First-principles data

| crystal | symmetry | case | functional | remark | calculated E_g (direct) [eV] | experimental value |
|---|---|---|---|---|---|---|
| α-quartz SiO₂ | P3₁21 | - | DFT (PBEsol) | - | 6.077 | SiO2 (P42/mnm): optical gap = 8.75 eV (single crystal, 290 K, optical absorption threshold) |
| PbSi₄C₅ | R3m | ε_biax = +1.2% in the (0001) plane | DFT (PBE) | - | 1.151 | - |
| PbGeO₄ | Pmn2₁ | at the lattice parameters of SnGeO₄ | WC | - | 0.788 | - |
| reidite (ZrSiO₄) | - | - | GW (G₀W₀@PBE) | - | 6.292 | - |
| 2H-GaAs | - | - | GW (G₀W₀@PBE) | - | 1.336 | GaAs (cubic, F-43m): band gap = 1.4 eV (298 K) |
| Pb2ZrGeO6 | Amm2 | - | DFT (PBEsol) | - | 2.400 | - |
| LaYAl₂O₆ | R32 | +0.5% [0001] uniaxial strain | RPBE | - | 4.658 | - |
| Zn2SSe | Cm | - | DFT (PBEsol) | - | 1.591 | - |
| In₂GaAl₃N₆ | Cm | +1.6% [010] uniaxial strain | PBE+D3 | - | 1.564 | - |
| Tl₂CdSnTe₄ | I4̄2m | +0.75% [110] uniaxial strain | PBE0@PBE | - | 1.680 | - |
| K₄GeCS₆ | P6̄2m | - | DFT (PBE) | - | 1.928 | - |
| ordered Mg₀.₅Zn₀.₅SnO₂ | P4mm | - | r2SCAN meta-GGA | - | 1.751 | - |
| GeSe | - | sheet, +0.8% biaxial strain in its plane | PW91 | - | 1.190 | - |
| NaCl-type LiH | - | ε_biax = -1% in the (001) plane | PW91 | - | 3.121 | - |
| wurtzite ZnO | P63mc | - | DFT (PBEsol) | - | 0.722 | band gap = 3.37 eV (powder, 10 K, photoluminescence) |
| Li₂CdSiS₄ | I4̄ | uniaxial [001] strain of -3%, laterally clamped | r2SCAN meta-GGA | - | 4.046 | unstrained Li2CdSiS4 (orthorhombic, Pmn21): band gap = 3.76 eV |
| InS | - | isolated sheet, uniaxial Δa/a_0 = +1.5%, with a the shortest lattice vector | HSE06@PBE | - | 2.748 | - |
| Se | P3₁21 | uniaxial [0001] strain of +1.5%, laterally clamped | PBE+D3(BJ) | doubtful: the k-points may have missed a band edge, or a crossing of bands | 0.407 | unstrained Se (P3221): smallest direct gap = 1.95 eV (at an unstated temperature) |
| ordered CsPbCl₁.₅Br₁.₅ | Cm | ε_biax = -1.6% in the (100) plane | HSE06@PBE | - | 1.890 | unstrained CsPbCl1.5Br1.5 (alloy, Pnma): band gap = 2.6 eV (diffuse reflectance) |
| cubic GeTe | Fm3̄m | - | HSE06@PBE | - | 0.355 | - |
| PbGeBr₆ | P312 | - | DFT-LDA | - | 1.064 | - |
| Cd₃SSe₂ | I4̄m2 | - | PBE0@PBE | - | 2.246 | - |
| ordered CdSn₀.₅Ge₀.₅O₃ | R3 | under an applied pressure of 8 GPa | DFT-LDA | - | 1.323 | - |
| SnSe | Cmcm | -1.5% uniaxial strain along [100] | HSE06@PBE | - | 0.781 | unstrained SnSe (orthorhombic (GeS-type, Pnma)): smallest direct gap = 1.07 eV (single crystal, 20 K, photoreflectance) |
| HfSSe | P2/m | +2.25% biaxial strain in the (100) plane, other dimensions held | GW (G₀W₀@LDA) | - | 1.425 | - |
| Ge₂SbAlTe₅ | P3m1 | (0001) plane strained biaxially by +2%, remaining dimensions unchanged | optB86b-vdW | - | 0.462 | - |
| ScYO₃ | R3c | -2.25% [0001] uniaxial strain | r2SCAN meta-GGA | - | 4.906 | - |
| InGaO₃ | P6₃/mmc | - | GW (G₀W₀@PBE) | - | 2.714 | InGaO3 (β-Ga2O3 type, C2/m): band gap = 3.3 eV (approximate) |
| ScInO3 | P63/mmc | at 9 GPa | WC | - | 2.425 | - |
| InGaZnO₄ | R3m | - | r2SCAN+rVV10 | - | 1.697 | InGaZnO4 (R-3m): band gap = 3.5 eV (single crystal) |
| ZnS | F4̄3m | at the lattice parameters of ZnSe | GW (G₀W₀@PBEsol) | - | 2.565 | unstrained ZnS (sphalerite, F-43m): band gap = 3.7 eV (0 K) |
| Ga₂ScInO₆ | R3 | ε_biax = -3% in the (0001) plane | rev-vdW-DF2 | - | 3.166 | - |